Simulation summary

PBE0 predicts that perovskite NGO (remark: the highest of several in any direction) has a LO(Γ) frequency of 652 cm⁻¹.

HSEsol predicts that YAg2 [I4/mmm] has an a of 3.687 angstrom and a c-axis lattice parameter of 9.134 angstrom. Experimentally, it has a = 3.701, c = 9.201 Å (MoSi2 type).

r2SCAN0 gives rock-salt ScN [Fm-3m] a ΔHf of -2.3 eV atom⁻¹. Measurements on it find a formation enthalpy of -75 kcal/mol (298 K).

vdW-DF3-opt2 gives titanium dibromide (TiBr2) [#164] an atomic volume of 24 Å³ per atom.

MS2 gives rock salt ytterbium monoselenide [#225] a C33 of 160 GPa, a C44 of 29.5 GPa and a C66 of 29.5 GPa.

RPBE predicts that Heusler LiPd2Ge [#225] has an a of 6.138 angstrom. Measurements on it find a = 6.008 Å (Heusler L21, 300 K, powder XRD).

DFT-LDA gives NaInTe2 [#140] a ΔHf of -0.6 eV atom⁻¹.

r2SCAN meta-GGA gives B3 beryllium selenide a calculated E_gap of 3.1 eV. Measurements on it find a band gap of 4.3 eV (adamantine, 300 K).